{"formula": "orthorhombic VO", "sg": "#59", "xc": "hybrid DFT (HSE06)", "size of the largest magnetic moment inside any vanadium atomic sphere [Bohr magnetons]": 2.17}
{"formula": "rhombohedral ordered Na0.5Li0.5NiF3", "sg": "#146", "xc": "hybrid DFT (HSE06)", "size of the largest magnetic moment inside any nickel atomic sphere [Bohr magnetons]": 1.75}
{"formula": "NiScO(BO3)", "sg": "Pmc21", "xc": "hybrid DFT (HSE06)", "size of the largest magnetic moment inside any nickel atomic sphere [Bohr magnetons]": 1.71}
{"formula": "alluaudite-type NaCo3H2P3O12", "xc": "hybrid DFT (HSE06)", "size of the largest magnetic moment inside any cobalt atomic sphere [Bohr magnetons]": 2.68}
{"formula": "trigonal VNpCsCl6", "sg": "#149", "xc": "hybrid DFT (HSE06)", "size of the largest magnetic moment inside any neptunium atomic sphere [Bohr magnetons]": 3.69, "size of the largest magnetic moment inside any vanadium atomic sphere [Bohr magnetons]": 2.50}
{"formula": "rhombohedral WCe6O12", "sg": "#148", "xc": "hybrid DFT (HSE06)", "size of the largest magnetic moment inside any cerium atomic sphere [Bohr magnetons]": 0.90}
{"formula": "LaMnGaO5", "sg": "Pbam", "xc": "hybrid DFT (HSE06)", "size of the largest magnetic moment inside any manganese atomic sphere [Bohr magnetons]": 2.65}
{"formula": "orthorhombic NiCdPbO4", "sg": "#74", "xc": "hybrid DFT (HSE06)", "size of the largest magnetic moment inside any nickel atomic sphere [Bohr magnetons]": 1.72}
{"formula": "tetragonal FeZnMg30O32", "sg": "#123", "xc": "hybrid DFT (HSE06)", "size of the largest magnetic moment inside any iron atomic sphere [Bohr magnetons]": 3.47}
{"formula": "tetragonal Ir3RhSr2As4", "sg": "#115", "xc": "hybrid DFT (HSE06)", "size of the largest magnetic moment inside any rhodium atomic sphere [Bohr magnetons]": 0.39, "size of the largest magnetic moment inside any iridium atomic sphere [Bohr magnetons]": 0.22}
{"formula": "triclinic ordered Rb0.5K0.5CoBr4", "sg": "#1", "xc": "hybrid DFT (HSE06)", "size of the largest magnetic moment inside any cobalt atomic sphere [Bohr magnetons]": 2.87, "size of the largest magnetic moment inside any bromine atomic sphere [Bohr magnetons]": 0.17}
{"formula": "monoclinic C10H12CuN6S2", "sg": "#14", "xc": "hybrid DFT (HSE06)", "size of the largest magnetic moment inside any copper atomic sphere [Bohr magnetons]": 0.74}
{"formula": "orthorhombic Mn2DyO5", "sg": "#55", "xc": "hybrid DFT (HSE06)", "remark": "4f moments left out", "size of the largest magnetic moment inside any manganese atomic sphere [Bohr magnetons]": 3.27, "measured": "ordered moment = 1.88 μB (orthorhombic Pbam (weakly distorted to Pm), LT commensurate magnetic phase, for Mn, 2 K, single crystal neutron diffraction)"}
{"formula": "triclinic MoZnLa2O6", "sg": "#2", "xc": "hybrid DFT (HSE06)", "size of the largest magnetic moment inside any molybdenum atomic sphere [Bohr magnetons]": 1.04}
{"formula": "monoclinic Ag4OF2", "sg": "#12", "xc": "hybrid DFT (HSE06)", "size of the largest magnetic moment inside any oxygen atomic sphere [Bohr magnetons]": 0.27}
{"formula": "tetragonal CoMg30BiO32", "sg": "#123", "xc": "hybrid DFT (HSE06)", "size of the largest magnetic moment inside any cobalt atomic sphere [Bohr magnetons]": 1.87}